[PBE] zinc blende GaN, +2.4% (110) biaxial strain (remark: without LO-TO splitting): highest optical phonon frequency at Γ = 503 1/cm [measured: unstrained GaN (F-43m): highest zone-centre phonon 552 cm⁻¹]
[PBE] Fe6Si2Y3 (space group Im-3m, no. 229): unit-cell parameter a = 8.829 angstrom
[AM05] rock salt LaN (space group Fm-3m, no. 225): polycrystalline longitudinal sound velocity = 5.583 km s⁻¹, speed of sound (shear waves, polycrystal) = 3.117 km s⁻¹, Debye temperature from elastic wave velocities = 393.4 K [measured: Debye temperature 300 K (B1, calorimetric, computed per mole of metal atoms, not per mole of all atoms, low-temperature specific heat)]
[PET-OMAD-S (machine-learned potential)] ordered Mg0.25Hg0.75S0.5Se0.5 (space group P3m1, no. 156): second-order elastic constant C44 = 9.53 GPa, Poisson's ratio from the Hill-averaged bulk and shear moduli = 0.393, polycrystalline longitudinal sound velocity = 3.187 km s⁻¹, speed of sound (shear waves, polycrystal) = 1.340 km s⁻¹, Debye temperature from elastic wave velocities = 151.6 K
[PBE+D4] Sb2Se2Te (space group R-3m, no. 166): mean atomic volume = 28.1 Å^3/atom [measured: Sb2Se2Te (R3m): volume 28.79 Å³/atom (diffraction)]
[LAK] Ag4Au (space group Ccce, no. 68), same cell size and shape as AuSn4 (remark: doubtful: a control may not isolate what it is meant to, or may not be quite as described): density of states N(E) averaged over approximately EF ± 0.2 eV = 0.320 states/eV per atom
[r2SCAN] α-PbO2-type GeO2: calculated energy band gap = 2.81 eV [measured: GeO2 (rutile, P42/mnm): band gap 4.68 eV (10 K, optical absorption)]
[HSE06@PBE] MgO3Sn2 (space group P21/m, no. 11): calculated energy band gap = 1.99 eV